Crystal  Space group  Case  Functional  Remark  Result  measured
WTaC₂  P4/mmm, no. 123  -  MACE-MPA-0 (machine-learned potential)  without LO-TO splitting  top zone-centre optical mode 434 cm⁻¹  -
NiPt₂Sb₂  Ibam, no. 72  -  PBE  -  a-axis lattice constant 6.318 Å; unit cell dimension b 11.12 Å; unit cell dimension c 5.167 Å  -
SiSn  R3m  -  r2SCAN  -  near-Fermi-level density of states (DOS, window half-width ≈ 0.2 eV) 0.116 states/eV per atom  -
SnCoRu₂  Pm3̄m, no. 221  -  r2SCAN  -  net spin moment 0.94 μ_B/atom  -
TiAlGeN  P6̄m2, no. 187  at 6 GPa  LDA  -  near-Fermi-level density of states (DOS, window half-width ≈ 0.2 eV) 0.269 states/eV per atom  -
γ-molybdenum monocarbide  -  -  LAK  -  volume per atom 10.6 Å³/atom  -
RuMoV₂  Fm3̄m, no. 225  at 4.5 GPa  r2SCAN  without LO-TO splitting  top zone-centre optical mode 262 cm⁻¹  -
ordered Ge₀.₅Si₀.₅O₂  Cmmm, no. 65  +1% biaxial strain in the (100) plane  GLLB-SC  -  computed minimum direct band gap 4.596 eV  -
GeBiGaTe₄  P2, no. 3  -  PET-OMAD-S (machine-learned potential)  -  isotropic shear modulus μ (Hill approximation) 11.83 GPa; isotropic Young's modulus in the Voigt–Reuss–Hill (VRH) scheme 30.44 GPa  -
Nb₂Pb₄O₉  P3̄m1, no. 164  -  r2SCAN  -  a-axis lattice constant 5.829 Å; unit cell dimension c 8.124 Å; ρ 8.049 g/cc; nearest-neighbor distance averaged over all atoms 2.118 Å; minimum first-shell distance around Nb 1.852 Å; longest Nb bond length in the first coordination shell 1.852 Å  -
CrFeNi2  P4mm  -  PBE  -  volume per atom 11.1 Å³/atom  -
Si2GeSn  P3m1  at 1 GPa  GFN1-xTB (tight binding)  without LO-TO splitting  top zone-centre optical mode 447 cm⁻¹  -
ordered W₀.₅Mo₀.₅SSe  -  two-dimensional (2D) nanosheet  HSE06  doubtful  CBM depth below vacuum 3.57 eV  -
SnFe₆Ge₂Si₃  P3m1, no. 156  -  PBEsol  -  near-Fermi-level density of states (DOS, window half-width ≈ 0.4 eV) 0.865 states/eV per atom; spin polarization P close to the Fermi level -59.57 %; highest spin moment of any atom 1.164 μB  -
Ba3ZrSn2O9  Pmm2  on the lattice of Ba3ZrTi2O9  r2SCAN  -  electron band mass 0.30 m0  -
β-trisilicon tetranitride  P6₃/m, no. 176  -1% biaxial strain in the (0001) plane  PET-OMat-S (machine-learned potential)  -  volume per atom 10.5 Å³/atom  unstrained Si3N4 (P63/m): volume 10.39 Å³/atom (150 K, diffraction)